r2SCAN predicts that Y3Si5 in #189 has a computed energy gap of 0.00 eV.
HSE06 gives MgSeO3 in Pnma a computed energy gap of 5.61 eV.
r2SCAN predicts that La(OH)2Cl in P21/m has a computed energy gap of 5.16 eV.
HSE06 predicts that Cs3Sc2I2Cl7 in #15 has a computed energy gap of 4.50 eV.
HSE06 predicts that Be4GaAsTe4 in #44 has a computed energy gap of 2.38 eV.
r2SCAN+rVV10 predicts that KLaGeSe4 in #4 has a computed energy gap of 2.00 eV.
r2SCAN+rVV10 gives CsAlPo2 in #140 a computed energy gap of 1.80 eV.
r2SCAN+rVV10 gives CsSrSb in #129 a computed energy gap of 1.78 eV.
As measured, V3Pt (Pm-3n) has a band gap of 0 eV (a metal, no gap). PBE predicts that V3Pt in #221 has a computed energy gap of 0.00 eV.
r2SCAN+rVV10 predicts that LiBa2LuSi2 in #49 has a computed energy gap of 0.00 eV.
r2SCAN gives CuHgNb2S4 in #160 a computed energy gap of 0.00 eV.
r2SCAN+rVV10 gives MnICl in Pmmn a computed energy gap of 1.76 eV.
r2SCAN predicts that BaGa2Si2 in #139 has a computed energy gap of 0.00 eV.
r2SCAN gives CaGa2O4 in Fd-3m a computed energy gap of 3.48 eV.
HSE06 predicts that Cd2SiO4 in Fddd has a computed energy gap of 3.21 eV.
HSE06 gives YNbN2Br2 in P2/c a computed energy gap of 2.86 eV.